The (100) surface of Cd5In2Te8 (space group I-4m2) was studied in r2SCAN+rVV10, where its E_vac − E_VBM equals 5.53 eV. Within r²SCAN, a (100)-oriented surface of Cu2CdGeSe2S2 (space group C2, No. 5) is found to have an E_vac − E_VBM of 5.03 eV. A (100)-oriented surface of BiSbS3 (space group Pnma, No. 62) was studied in r2SCAN+rVV10, where its E_vac − E_VBM equals 5.61 eV. Experiment gives the (101) surface of TiO2 (I41/amd) an ionisation energy of 8.07 eV ((101) face, photoelectron spectroscopy). A (101)-oriented surface of anatase TiO2 was studied in r2SCAN+U+rVV10, where its E_vac − E_VBM equals 7.70 eV. Within r²SCAN, a (120)-oriented surface of Cu8Ga7AlO16 (space group C2/m, No. 12) is found to have an E_vac − E_VBM of 4.88 eV. A (100)-oriented surface of MgGa2O4 (space group P21/c, No. 14) was studied in r²SCAN, where its E_vac − E_VBM equals 5.97 eV. A (001)-oriented surface of Ag2MgSiSe4 (space group I-42m, No. 121) was studied in r²SCAN, where its E_vac − E_VBM equals 5.14 eV. A (010)-oriented surface of Tl2TeS3 (space group Pnma, No. 62) was studied in r²SCAN, where its E_vac − E_VBM equals 4.96 eV. Within r2SCAN+D4, a (0001)-oriented surface of BiGeTe3 (space group R-3, No. 148) is found to have an E_vac − E_VBM of 5.25 eV. Within r2SCAN+U, the (01-12) surface of CrF3 (space group R-3c) is found to have an E_vac − E_VBM of 8.29 eV. Within r²SCAN, a (021)-oriented surface of MgPt3O6 (space group Cmmm, No. 65) is found to have an E_vac − E_VBM of 5.97 eV. A (110)-oriented surface of Ba2AuScO4 (space group P4/mmm, No. 123) was studied in r²SCAN, where its E_vac − E_VBM equals 4.82 eV. Within r²SCAN, a (31-1)-oriented surface of Ba2Cu2HfS5 (space group C2/m, No. 12) is found to have an E_vac − E_VBM of 3.81 eV. A (010)-oriented surface of CaMnB2O5 (space group P21/c, No. 14) was studied in r2SCAN+U, where its E_vac − E_VBM equals 4.71 eV. A (110)-oriented surface of SiSe2 (space group Ibam, No. 72) was studied in r2SCAN+rVV10, where its E_vac − E_VBM equals 5.90 eV. A (110)-oriented surface of CdSiP2 (space group I-42d, No. 122) was studied in r²SCAN, where its E_vac − E_VBM equals 5.73 eV. A (100)-oriented surface of HgZn2Se3 (space group Imm2, No. 44) was studied in r²SCAN, where its E_vac − E_VBM equals 5.80 eV. A (110)-oriented surface of LaMoN3 (space group C2/c, No. 15) was studied in r²SCAN, where its E_vac − E_VBM equals 4.94 eV. A (010)-oriented surface of Cs3HTe2 (space group P21/c, No. 14) was studied in r2SCAN+rVV10, where its E_vac − E_VBM equals 3.53 eV. Within r²SCAN, the (10-3) surface of Sr3B6O11F2 (space group P21) is found to have an E_vac − E_VBM of 5.27 eV. Within r²SCAN, the (001) surface of Ba2VO4 (space group P21/c) is found to have an E_vac − E_VBM of 1.05 eV. Within r²SCAN, a (0001)-oriented surface of Ni4Ta2O9 (space group P-3c1, No. 165) is found to have an E_vac − E_VBM of 5.13 eV. A (100)-oriented surface of CsTaN2 (space group I-42d, No. 122) was studied in r2SCAN+rVV10, where its E_vac − E_VBM equals 3.06 eV. Within r²SCAN, the (100) surface of Ag2GeTe2S (space group Cmc21) is found to have an E_vac − E_VBM of 5.15 eV. A (110)-oriented surface of HgZnSe2 (space group I-42d, No. 122) was studied in r²SCAN, where its E_vac − E_VBM equals 5.74 eV. Experimentally, SnS2 (P-3m1) has an ionisation energy of 6.44 eV (single crystal, 300 K, slight surface contamination, possible band bending, XPS). Within r2SCAN+rVV10, a (0001)-oriented surface of 1T-SnS2 is found to have an E_vac − E_VBM of 7.08 eV. Within r²SCAN, the (130) surface of HfZr2N4 (space group Cmc21) is found to have an E_vac − E_VBM of 3.79 eV. Within r²SCAN, a (11-20)-oriented surface of HgCd4S5 (space group R3m, No. 160) is found to have an E_vac − E_VBM of 6.08 eV. Within r2SCAN+D4, the (100) surface of LiBiBr4 (space group C2/m) is found to have an E_vac − E_VBM of 7.27 eV. The (011) surface of Cs3(SH)S (space group P21/c) was studied in r2SCAN+rVV10, where its E_vac − E_VBM equals 2.75 eV. Within r²SCAN, a (101)-oriented surface of Sm2BeGa2O7 (space group P-421m, No. 113) (remark: 4f levels left out) is found to have an E_vac − E_VBM of 6.16 eV. The (011) surface of CuCdGaS3 (space group C2221) was studied in r²SCAN, where its E_vac − E_VBM equals 5.48 eV.